DFT results

Compound	Symmetry	System	Functional	Remark	Result	measured
cubic boron monoarsenide	-	-	PET-OMat-S (machine-learned potential)	-	cell volume per atom 14 Å^3/atom	volume = 13.63 Å³/atom (diffraction)
LaNiCuSi	P6_3mc, no. 186	-	WC	-	cell volume per atom 18 Å^3/atom	-
IrCoCuAl	F-43m, no. 216	-	r²SCAN+rVV10	-	cell volume per atom 12 Å^3/atom	-
ScNb2Mn3	P4/mmm, no. 123	under 4 GPa pressure	r²SCAN+SOC	doubtful: the cells may be in different spin or electronic states, so their differences needn't come from the stated change	net spin moment 1.0 Bohr magnetons per atom	-